Computed values

compound & symmetry & system & functional & remark & result & observed \\
\hline
Cd$_2$SSe & P3m1 & - & PBE & - & lowest optical phonon at the zone centre (negative if imaginary) 26.78 cm⁻¹ & - \\
SiSn & R3m & - & r²SCAN & - & volume 27.1 Å³/atom & - \\
Al$_2$Ga$_4$N$_3$P$_3$ & Cm & - & MACE-MPA-0 (machine-learned potential) & - & lowest optical phonon at the zone centre (negative if imaginary) 77.70 cm⁻¹ & - \\
ZrC & P63/mmc & - & PET-MAD-S 1.6 (machine-learned potential) & - & volume 15.6 Å³/atom & ZrC (Fm-3m): volume 12.98 Å³/atom (298 K, diffraction) \\
hexagonal La$_2$O$_3$ & P-3m1 & (0001) in-plane biaxial strain of -0.5% & PBE+D3(BJ) & - & energy relative to the unstrained cell 0.605 meV/atom; mean in-plane stress, positive in tension -1.182 GPa & - \\
Fe$_2$Pb$_2$Sm & I4/mmm & - & PBEsol & - & density of states within about 0.2 eV of the Fermi level 2.436 states/eV per atom; spin polarisation near the Fermi level 71.73 %; largest spin moment on one atom 5.468 μB & - \\
CoCu$_5$Sn$_6$ & P-3m1 & [1-100] axis strained uniaxially by -2% & PBEsol & - & density of states within about 0.4 eV of the Fermi level 0.424 states/eV per atom; energy relative to the unstrained cell 1.885 meV/atom; uniaxial stress, positive in tension -1.779 GPa & - \\
TiC & Fm-3m & on the lattice of TiN & r²SCAN & - & bulk modulus 340 GPa & unstrained TiC (NaCl structure, Fm-3m): bulk modulus 242 GPa (from elastic constants) \\
AlAs$_4$GaIn$_2$ & Pmm2 & (010) in-plane biaxial strain of +1.2% & CHGNet 0.3.0 (machine-learned potential) & - & energy relative to the unstrained cell 1.217 meV/atom; mean in-plane stress, positive in tension 0.602 GPa & - \\
AuNi$_7$ & Fm-3m & - & EAM (force field) & - & shear modulus (Hill average) 69.46 GPa; Young's modulus (Hill average) 183.2 GPa; elastic constant C11 221.7 GPa; elastic constant C12 141.9 GPa; elastic constant C44 100.6 GPa; Poisson's ratio (Hill average) 0.319 & - \\
C$_2$NbSi & P3m1 & - & WC & doubtful: it includes the strain energy of another functional's geometry & formation energy -0.03 eV/atom & - \\
Hf3Cr3C4 & P3m1 & - & MACE-MPA-0 (machine-learned potential) & - & formation energy -0.32 eV/atom & - \\
D019 SnTi$_3$ & - & - & PET-OMAD-S (machine-learned potential) & - & formation energy -0.35 eV/atom & - \\
CoFe & Imma & (001) in-plane biaxial strain of -0.8% & PBEsol & - & density of states within about 0.2 eV of the Fermi level 0.705 states/eV per atom; mean Fermi velocity 3.756 10⁵ m/s; spin polarisation near the Fermi level -57.99 %; largest spin moment on one atom 2.581 μB; energy relative to the unstrained cell 2.103 meV/atom; mean in-plane stress, positive in tension -3.828 GPa & unstrained CoFe (Pm-3m): ordered moment 2.9 μB (for Fe) \\
CdS & P63/mmc & - & PBE & - & volume 21.1 Å³/atom & CdS (F-43m): volume 24.81 Å³/atom (diffraction) \\
MgO$_3$Zr & Pm-3m & - & PBE & - & volume 13.8 Å³/atom & - \\
CoNi$_2$Ru & F-43m & constrained to the FeCoNi$_2$ lattice & PBE & - & magnetic moment 0.91 μB/atom & - \\
ZnCr2Se4 & Fd-3m & -1.6% uniaxial strain along [111] & PBE & - & largest spin moment on one atom 2.840 μB; energy relative to the unstrained cell 1.782 meV/atom; uniaxial stress, positive in tension -1.589 GPa & unstrained ZnCr2Se4 (Fd-3m): ordered moment 3 μB (for Cr, 4.2 K) \\
MoS$_2$Se$_2$W & Pm & - & LDA & - & hole mass (harmonic mean over directions) 0.779 m_e & - \\
N$_4$Nb$_3$Ta & Pmmm & - & PBEsol & - & formation energy -1.18 eV/atom & - \\
AlAs & - & - & PBE+D3 & - & calculated smallest direct gap 1.987 eV & smallest direct gap 3.02 eV (300 K) \\
HfTiO4 & P21/m & - & PBE & - & static dielectric constant 21.4 & HfTiO4 (alloy, Pbcn): static permittivity 33 (293 K, dielectric measurement at 1 kHz) \\
CoNi$_4$Si$_{10}$ & R-3m & [0001] axis strained uniaxially by +1% & PBEsol & - & lattice constant a 3.783 Å; lattice constant c 46.92 Å; density 4.922 g/cm³; mean distance to the nearest neighbour 2.309 Å; shortest distance from Si to its first shell of neighbours 2.276 Å; longest distance from Si to its first shell of neighbours 2.670 Å & - \\
K4SbVO6 & P3 & - & LDA & - & electron effective mass 1.49 m_e & - \\